DFT results

With r²SCAN, we obtain for TiCu2Ga (F-43m) a volume of 13.4 Å³ per atom.
Calculations on Au<sub>3</sub>Si (Pm-3m, No. 221) with vdW-DF-cx yield a volume of 16.8 Å³ per atom.
With PET-OMAD-S (machine-learned potential), we obtain for RbNaAuBi (Ama2, No. 40) a volume of 32.6 Å³ per atom.
With MACE-MPA-0 (machine-learned potential), we obtain for KHCl<sub>2</sub> (C2/c, No. 15) (remark: doubtful: it relaxed to a cell whose proportions differ from the given one's by over 8%) a volume of 28.3 Å³ per atom.
Calculations on ZrIrAuZn (I-4m2, No. 119) with PET-OMat-S (machine-learned potential) yield a volume of 16.8 Å³ per atom.
With MS2, we obtain for Sc<sub>2</sub>ZrAlN (P4/mmm, No. 123) a volume of 17.2 Å³ per atom.
With BLYP+D3(BJ), we obtain for Cd4MgZnSe5Te (Cm) a volume of 28.3 Å³ per atom.
Calculations on In4AlAs3Sb2 (Cm) with GGA-PBEsol yield a volume of 29.4 Å³ per atom.
With GGA-PBEsol, we obtain for ZrTi<sub>3</sub>S<sub>8</sub> (R-3m, No. 166) a volume of 19.6 Å³ per atom.
With MEAM (force field), we obtain for Co<sub>4</sub>Ni (Immm, No. 71) (+1.2% biaxial strain parallel to (100)) a volume of 11.2 Å³ per atom.
Calculations on Ga<sub>5</sub>P<sub>3</sub>Sb<sub>2</sub> (R3m, No. 160) with LDA yield a volume of 22.8 Å³ per atom.
With GGA-PBEsol, we obtain for InSH (P-6m2, No. 187) a volume of 14.3 Å³ per atom.
Calculations on VP4 (C2/c) (-1.6% biaxial strain in the (100) plane) with GGA-PBEsol yield a volume of 14.9 Å³ per atom.
Calculations on HfTiSi2S8 (I-4m2) (-2.25% uniaxial strain along [100]) with r2SCAN+D3(BJ)-ATM yield a volume of 19.6 Å³ per atom.
Calculations on Ti<sub>2</sub>CuAl<sub>3</sub> (R-3m, No. 166) with r²SCAN yield a volume of 15.1 Å³ per atom.
With r²SCAN, we obtain for ZrTiN<sub>2</sub>O (C2/m, No. 12) a volume of 12.2 Å³ per atom.
Calculations on Nb<sub>5</sub>Zn (Cmmm, No. 65) with PET-OMAD-S (machine-learned potential) yield a volume of 16.9 Å³ per atom.
With LDA, we obtain for Sc<sub>6</sub>AsP<sub>2</sub>Se<sub>3</sub> (C2/m, No. 12) a volume of 18.5 Å³ per atom.
With r2SCAN+D3(BJ), we obtain for Ta2WVS8 (Pmm2) a volume of 18.7 Å³ per atom.
Calculations on Ba<sub>2</sub>CaSeO<sub>6</sub> (Fm-3m, No. 225) with PBE0 yield a volume of 13.7 Å³ per atom.
Calculations on Cu<sub>2</sub>AlInSe<sub>4</sub> (I-4, No. 82) with r²SCAN yield a volume of 23.1 Å³ per atom.
Calculations on Pb4CdS3Se2 (I4mm) (+0.75% biaxial strain in the (110) plane) with GGA-PBEsol yield a volume of 26.0 Å³ per atom.
Calculations on Ru<sub>2</sub>SiP (P4/mmm, No. 123) with SCAN yield a volume of 12.4 Å³ per atom.
With PET-OMAD-S (machine-learned potential), we obtain for CMo<sub>2</sub> (P-3m1, No. 164) (+1.5% biaxial strain parallel to (10-10)) a volume of 12.5 Å³ per atom.
Calculations on RbMg<sub>4</sub>P<sub>2</sub>As (P4/mmm, No. 123) with r²SCAN yield a volume of 25.1 Å³ per atom.
With HSEsol+SOC, we obtain for AlNiCu<sub>4</sub> (P4/mmm, No. 123) a volume of 11.6 Å³ per atom.
Calculations on Ni<sub>2</sub>C (P-62m, No. 189) with MACE-MPA-0 (machine-learned potential) yield a volume of 8.6 Å³ per atom.
Experiment gives unstrained Ni3Sn (Pm-3m) a volume of 13.03 Å³/atom (diffraction). With vdW-DF-cx, we obtain for L12 Ni3Sn (Pm-3m) (+3% biaxial strain in the (001) plane) a volume of 12.9 Å³ per atom.
Calculations on Cs<sub>2</sub>SrMg<sub>2</sub>S<sub>4</sub> (C2/m, No. 12) (-1.6% biaxial strain parallel to (001)) with HSE yield a volume of 29.3 Å³ per atom.
With LDA, we obtain for Cs<sub>3</sub>Au<sub>2</sub>Br (Immm, No. 71) (under 1 GPa) a volume of 39.6 Å³ per atom.
With r²SCAN, we obtain for Li<sub>2</sub>Be<sub>2</sub>PAs (P4mm, No. 99) a volume of 13.7 Å³ per atom.
With LDA, we obtain for MgSc<sub>2</sub>Ga (P4/mmm, No. 123) a volume of 19.1 Å³ per atom.